First-principles data

We ran rev-vdW-DF2 on monoclinic AlB2N3 (space group Cm) (biaxial ε∥ = -2.4%, (001) plane) and found that its calculated electronic band gap is 3.12 eV. When LaAlTa2O8 (space group C2) is calculated with HSE06@PBE, the calculated lowest direct band-gap energy E_dir is 5.247 eV. We ran GGA-PBEsol on cubic Ga3Zn (space group Pm-3m) (constrained to the Au3Zn lattice) and found that its lowest optical phonon frequency at Γ (imaginary shown as negative) is 82.35 cm^-1. We ran GGA-PBE on a two-dimensional (2D) nanosheet of LaLuTe6 (+1.2% in-plane biaxial strain) and found that its work function Φ is 5.32 eV. We ran rev-vdW-DF2 on trigonal Mo2Te8TiW (space group P3m1) and found that its cell volume per atom is 25.8 Å^3/atom. When a two-dimensional (2D) nanosheet of MoS10Ta4 (+3.2% in-plane biaxial strain) is calculated with r²SCAN, the D(E) averaged from about 0.2 eV below to about 0.2 eV above EF is 0.464 states/eV per atom, the strain energy is 32.11 meV per atom and the average in-plane stress σ2D (+ tensile, − compressive) is 4.773 N/m. When tetragonal P2Sc3 (space group P4/m) ((001) in-plane biaxial strain of -1.5%, no out-of-plane cell relaxation) is calculated with SevenNet-l3i5 (machine-learned potential), the strain energy is 6.422 meV per atom and the mean in-plane normal stress in the tension-positive convention is -3.721 GPa. When tetragonal Al10CuPt4 (space group I4/mmm) (uniaxial strain ε = -2.4% along [110]) is calculated with GGA-PBE, the cell volume per atom is 17.1 Å^3/atom. When tetragonal ordered SnSr0.5Ca0.5Zr2O6 (space group I4/mmm) is calculated with MACE-MPA-0 (machine-learned potential), the formation energy from the elements is -2.90 eV atom⁻¹. When PbZnSSe (space group R3m) is calculated with GGA-PBEsol, the calculated density is 7.293 g/cm3, the mean nearest-neighbour (NN) spacing is 2.660 angstrom, the a is 3.884 angstrom, the lattice constant c is 20.05 angstrom and the average Zn-site bond length (6 nearest neighbors) is 2.639 angstrom. When monoclinic ordered In0.5Al0.5N (space group Cm) is calculated with HSE06@PBE, the calculated electronic band gap is 2.26 eV. In the lab, In0.5Al0.5N (alloy, wurtzite, P63mc) shows an optical gap of 2.56 eV (film, sputtered on sapphire, degenerate n-type 10^20-10^21 cm-3, Burstein-Moss shifted). When orthorhombic FeGeSn (space group Ima2) (spin-polarized, FM) is calculated with r²SCAN, the D(E) averaged from about 0.4 eV below to about 0.4 eV above EF is 0.446 states/eV per atom, the spin polarisation in the vicinity of the Fermi level is -11.80 % and the largest local spin magnetic moment μ_spin is 2.235 μ_B. We ran GGA-PBEsol on TiW2NbO8 (space group P2/m) (+1% biaxial strain in the (010) plane) and found that its a is 4.918 angstrom, its length of lattice vector b is 2.775 angstrom, its lattice constant c is 9.832 angstrom, its calculated density is 7.878 g/cm3, its mean nearest-neighbour (NN) spacing is 1.986 angstrom and its shortest Ti–neighbor distance in the first coordination shell is 1.964 angstrom. We ran GGA-PBE on a two-dimensional (2D) nanosheet of antimony telluride (Sb2Te3) (remark: without LO-TO splitting) and found that its top zone-centre optical mode is 170 cm^-1. We ran vdW-DF2 on cubic barium stannate (space group Pm-3m) (uniaxial strain ε = -1% along [111]) and found that its cell volume per atom is 15.8 Å^3/atom. When unstrained BaSnO3 (Pm-3m) is measured, the volume is 13.87 Å³/atom (diffraction). We ran HSE06@PBE on monoclinic AlIn5P6 (space group Cm) (constrained to the AlGa5P6 lattice) and found that its calculated lowest direct band-gap energy E_dir is 2.412 eV.